{"compound": "K3Cu3Th2S7", "space_group": "Cmcm", "method": "r²SCAN+rVV10", "lattice constant a [Å]": 4.035, "lattice constant b [Å]": 13.953, "lattice constant c [Å]": 24.599}
{"compound": "spinel CdCr2S4", "space_group": "Fd-3m", "method": "r²SCAN+D3", "remark": "D3 may have made this false", "lattice constant a [Å]": 10.225, "expt.": "a = 10.19 Å (spinel)"}
{"compound": "half-Heusler LuPtBi", "space_group": "F-43m", "method": "r²SCAN+rVV10", "lattice constant a [Å]": 6.590, "expt.": "a = 6.58 Å (half-Heusler (MgAgAs type), single crystal, X-ray diffraction)"}
{"compound": "α-Al2O3", "method": "HSE06", "lattice constant a [Å]": 4.754, "lattice constant c [Å]": 12.979, "expt.": "a = 4.759 Å (sapphire, single crystal)"}
{"compound": "rutile MgF2", "space_group": "P42/mnm", "method": "LAK", "lattice constant a [Å]": 4.607, "lattice constant c [Å]": 3.040, "expt.": "a = 4.621, c = 3.05 Å (sellaite, rutile type, 291 K, X-ray diffraction)"}
{"compound": "europium sulfide Eu3S4", "space_group": "I-43d", "method": "HSEsol", "lattice constant a [Å]": 8.460, "expt.": "a = 8.537 Å (Th3P4 type)"}
{"compound": "hexagonal GaN", "method": "LDA", "lattice constant a [Å]": 3.152, "lattice constant c [Å]": 5.138, "expt.": "a = 3.189, c = 5.186 Å (wurtzite, single crystal, 5e+19 carriers per cm³, 298 K, high-pressure grown platelets)"}
{"compound": "terbium iron oxide Tb3Fe5O12", "space_group": "Ia-3d", "method": "rev-vdW-DF2", "lattice constant a [Å]": 12.358, "expt.": "a = 12.436 Å (garnet, 298 K)"}
{"compound": "Re3B", "space_group": "Cmcm", "method": "BEEF-vdW", "lattice constant a [Å]": 2.910, "lattice constant b [Å]": 9.395, "lattice constant c [Å]": 7.337, "expt.": "a = 2.89, b = 9.313, c = 7.258 Å (diffraction, on the paper's own axes)"}
{"compound": "B1 RbF", "method": "vdW-DF2", "lattice constant a [Å]": 5.732, "expt.": "a = 5.64 Å (cF8)"}
{"compound": "ZnCr2Se4", "space_group": "Fd-3m", "method": "vdW-DF3-opt2", "lattice constant a [Å]": 10.503, "expt.": "a = 10.44 Å (spinel)"}
{"compound": "ScF3", "space_group": "Pm-3m", "method": "r²SCAN0", "lattice constant a [Å]": 4.016, "expt.": "a = 4.013 Å (300 K, diffraction)"}